Simulation summary

compound	symmetry	system	theory	remark	result	experiment
SnCoAu$_{2}$	P$\bar{6}$m2, #187	-	PBEsol	not the ground state	formation energy per atom 0.32 eV atom⁻¹	-
rock-salt tantalum carbide	Fm$\bar{3}$m, #225	-	PBEsol	-	lattice constant a 4.443 Å; crystallographic density D$_{x}$ 14.61 g/cm3; average nearest-neighbor distance 2.222 Å; minimum distance from C to its nearest neighbors 2.222 Å; first-shell C bond distance (max.) 2.222 Å	a = 4.445 Å (X-ray diffraction), density = 14.53 g/cm³ (NaCl type, theoretical (from lattice))
Al$_{2}$Fe$_{4}$V$_{6}$B	Fd$\bar{3}$m, #227	-	PBE	-	formation energy per atom -0.17 eV atom⁻¹	-
β-indium monoselenide	-	P = 2 GPa	PBE+D3(BJ)	-	relative volume variation -5.744 %	-
InGaAsBi	Pmm2, #25	at the lattice parameters of InGaAsSb	PBEsol	-	Hill-averaged shear modulus G$_{H}$ 19.46 GPa; VRH Young's modulus 52.64 GPa	-
sodium scandium tetrafluoride (NaScF$_{4}$)	P$\bar{6}$, #174	(11$\bar{2}$0) biaxial strain, ε = -1%	PBEsol	-	calculated direct gap E$_{g}$,dir 6.050 eV	-
Mo$_{2}$SSe$_{3}$	-	2D sheet, +0.8% equibiaxial in-plane strain	r²SCAN	doubtful	EA 4.40 eV	-
cadmium fluoride (CdF$_{2}$)	-	2D sheet, +3% equibiaxial in-plane strain	PBE	-	strain-induced change in total energy 11.32 meV/atom; avg. in-plane σ$_{2D}$ (tension > 0) 1.665 N/m	-
rutile HfO2	P42/mnm	+3% uniaxial strain along [110]	PBEsol	-	mean transverse strain ε$_{trans}$ -0.367 %	-
sulvanite Cu3VS4	P-43m	-	RPBE	-	calculated bandgap energy 1.09 eV	band gap = 1.3 eV (infrared absorption edge)
Zr$_{2}$PbSrO$_{6}$	Pmm2, #25	-	r²SCAN	-	calculated direct gap E$_{g}$,dir 3.792 eV	-
GST124 (GeSb$_{2}$Te$_{4}$)	I$\bar{4}$m2, #119	-	LAK	-	average volume per atom 34.0 Å³/atom	-
SrFe2HfO6	R3	-	r²SCANh	-	calculated direct gap E$_{g}$,dir 3.130 eV; max. atomic spin moment m$_{s}$ 4.093 μB	-
Al$_{2}$GaBN$_{4}$	P3m1, #156	-	PBE	-	calculated direct gap E$_{g}$,dir 3.236 eV	-
ZrPI	-	2D sheet, +1% equibiaxial in-plane strain	LDA	doubtful	valence band maximum below the vacuum level 6.57 eV	-
Co$_{8}$Si$_{3}$Ge	Pm, #6	ε_[010] = -1%, uniaxial	PBEsol	-	total magnetic moment per atom 0.14 μB/atom	-
Ba2ZnBiSb	Ima2	+2.4% biaxial strain in the (100) plane	PET-OMat-S (machine-learned potential)	-	strain-induced change in total energy 8.052 meV/atom; mean in-plane normal stress in the tension-positive convention 1.332 GPa	-
SnGeO$_{4}$	Cmmm, #65	-	PBEsol	-	calculated bandgap energy 0.96 eV	-
SnAgAu$_{4}$La$_{2}$	R$\bar{3}$m, #166	-	MACE-MPA-0 (machine-learned potential)	-	average volume per atom 23.6 Å³/atom	-
AgCu5Sn2	Pm	+1% biaxial strain in the (001) plane	SevenNet-0 (machine-learned potential)	-	average volume per atom 15.4 Å³/atom	-
Cu2ZnGeTe4	I-42m	-	LDA	-	formation energy per atom -0.15 eV atom⁻¹	-
TiZr$_{3}$N$_{4}$	I4/mmm, #139	-	PBEsol	-	average volume per atom 11.3 Å³/atom	-
PbSiP$_{2}$	P3m1, #156	-	PBE+D3	doubtful: the gap is so narrow that the bands may be inverted	m$_{e}$* 0.33 m_0	-
Cd2ZnTe3	Cm	-	BLYP+D3	-	orientationally averaged effective hole mass (harmonic average) 0.147 m_0	-
magnesium silicon nitride (MgSiN$_{2}$)	P3m1, #156	-	PBE	-	elastic stiffness constant C$_{33}$ 309.2 GPa; elastic stiffness constant C$_{44}$ 59.06 GPa; Hill-averaged Poisson ratio 0.268; polycrystalline longitudinal sound velocity 9.248 km s⁻¹; aggregate shear-wave velocity V$_{S}$ 5.210 km s⁻¹; Debye temperature from elastic wave velocities 773.8 K	MgSiN2 (Pna21): Poisson's ratio = 0.237 (ceramic), longitudinal speed of sound = 10.33 km/s (polycrystal), transverse speed of sound = 5.99 km/s (polycrystal), Debye temperature = 900 K (polycrystal, from elastic constants)
Cu2SeSO8	Amm2	-1% biaxial strain in the (001) plane	PBE	-	max. atomic spin moment m$_{s}$ 0.788 μB	-
Ge$_{2}$ZrTiO$_{6}$	P4mm, #99	-	LDA	-	min. optical phonon freq. at Γ (imag. as negative) -181.6 cm-1; ε$_{∞}$ (isotropic average) 6.521; long-wavelength refractive index n$_{∞}$ averaged over polarisation directions 2.554; optical anisotropy Δn (n$_{e}$ − n$_{o}$) -0.077	-
Ge$_{3}$S$_{2}$Te	P$\bar{3}$m1, #164	-	PET-MAD-S 1.6 (machine-learned potential)	without LO-TO splitting	highest Γ-point phonon frequency 228 cm-1	-
SnMoSe$_{4}$	-	2D sheet, at the lattice parameters of VSnSe$_{4}$	PBEsol	-	average nearest-neighbor distance 2.545 Å; out-of-plane distance between the outermost atoms 3.186 Å; average distance from the Mo site to its 6 nearest neighbors 2.531 Å	-
Al$_{8}$YCa	Cmmm, #65	ε_[010] = -1.2%, uniaxial	PW91	-	electronic density of states near the Fermi level (within about 0.2 eV) 0.551 states/eV per atom	-
GaInO$_{3}$	P6$_{3}$/mmc, #194	-	PBE	-	elastic stiffness constant C$_{33}$ 252.9 GPa; elastic stiffness constant C$_{44}$ 87.47 GPa; Hill-averaged Poisson ratio 0.310; polycrystalline longitudinal sound velocity 6.410 km s⁻¹; aggregate shear-wave velocity V$_{S}$ 3.361 km s⁻¹; Debye temperature from elastic wave velocities 488.7 K	-
RbInPdO3	Imm2	-	MACE-MPA-0 (machine-learned potential)	-	formation energy per atom -0.95 eV atom⁻¹	-